Simulation summary

* triclinic Ca4 K2 O21 Si8 (P-1): DFT (r2SCAN) V/N 13.7 Å3/atom; vs experiment: volume = 13.75 Å³/atom (298 K, diffraction)
* wadeite-type Rb2SnSi3O9: DFT (r2SCAN) magnetic moment 0.00 μB/atom
* orthorhombic As16 In14 Li1 Mg1 Mn1 (Fmm2), (111) facet: DFT (r2SCAN) (remark: on the MgIn3As4 side of (111), with the saddle 0.14 eV below the gas) r2SCAN E_act for surface dissociation of H2O (gas-phase initial state) 0.00 eV
* C51S (R3): hybrid DFT (HSE06) density 3.58 g/cc, energy relative to the most stable decomposition products 278 meV per atom